When AsGa3InP3(11-20) (space group R3m, rhombohedral) (slab thickness = 4.0 Å) is calculated with HISS, the ionization energy is 6.2 eV.

When InLaOSe2(1 0 1) (space group P4/nmm, tetragonal) (slab thickness = 7.8 Å) is calculated with HSEsol, the ionization energy is 4.7 eV.

When a sheet of GaAlSe2 is calculated with PBEsol (remark: doubtful), the ionization energy is 5.6 eV.

We ran SG4 on the (100) surface of ScTaCo2Bi2 (space group Pmn21) (8.6 Å film) and found that its ionization energy is 4.0 eV.

We ran PBEsol+SOC on a (100) slab of AuCuRb2Te2 (approximately 8 Å thick, indexed in the ordered unit cell, with Tl on the outermost Rb sites) and found that its ionization energy is 4.6 eV.

We ran HSE06 on B3N2P(1 0 0) (space group I-4m2, tetragonal) (slab thickness = 5.5 Å) and found that its ionization energy is 5.0 eV.

We ran r2SCAN on CsS3V(1 0 0) (space group P-1, triclinic) (slab thickness = 10.3 Å) (remark: doubtful) and found that its ionization energy is 4.2 eV.

When GaPRb(0 1 0) (space group C2/m, monoclinic) (slab thickness = 9.9 Å) is calculated with PBEsol, the ionization energy is 2.5 eV.

When a sheet of InGaSe2 (space group P3m1) (3 layers) is calculated with PBEsol+D3 (remark: doubtful), the ionization energy is 5.3 eV.

When AsGaIn4Sb4(11-20) (space group R3m, rhombohedral) (slab thickness = 9.0 Å) is calculated with HSEsol (remark: doubtful: this k-mesh is coarse for a metal), the ionization energy is 5.0 eV.

We ran HSE06 on S2Zr(1 0 0) (space group P2_1/m, monoclinic) (slab thickness = 4.8 Å) and found that its ionization energy is 6.5 eV. In experiments on S2Zr (P-3m1), the ionisation energy is 6.9 eV (single crystal, (001) face, photoemission threshold).

We ran LDA on the (11-20) surface of MgCdTe2 (space group R3m) (11.4 Å film) and found that its ionization energy is 5.6 eV.